[DFT-HSE06] ordered Ga2Si1.5Ge0.5O7 (R-3m): atomic volume = 9 Å3/atom
[EAM (force field)] Pt5Pd4Fe4 (I4/m): atomic volume = 14 Å3/atom
[DFT-PBEsol] AlFe4Co8Si3 (Pm-3m): atomic volume = 11 Å3/atom
[DFT-PBEsol] FeMoLu (Imma): atomic volume = 16 Å3/atom
[SevenNet-l3i5 (machine-learned potential)] Sr2YO3 (P-3m1), P-3m1 order with 17% unlike pairs: atomic volume = 16 Å3/atom
[rev-vdW-DF2] V2CrS4Se2 (P3m1), +0.75% biaxial strain in the (0001) plane: atomic volume = 18 Å3/atom
[PET-OMAD-S (machine-learned potential)] Sn7In2 (P-31m): atomic volume = 26 Å3/atom
[EAM (force field)] Ta3Mo5 (Imm2), +2% biaxial strain in the (100) plane: atomic volume = 17 Å3/atom
[DFT-HSE06] TaCu (Pm-3m): atomic volume = 15 Å3/atom
[PET-OMAD-S (machine-learned potential)] CsCl-type InRh, biaxially strained by +1.5% in the (001) plane: atomic volume = 16 Å3/atom; vs measured: unstrained InRh (Pm-3m): volume = 16.32 Å³/atom (diffraction)
[PET-MAD-S 1.6 (machine-learned potential)] InGa6As5Bi2 (Imm2), biaxially strained by +0.75% in the (001) plane: atomic volume = 26 Å3/atom
[PET-OMat-S (machine-learned potential)] Ni2CoMoSi5 (Imm2), biaxially strained by -1% in the (100) plane: atomic volume = 13 Å3/atom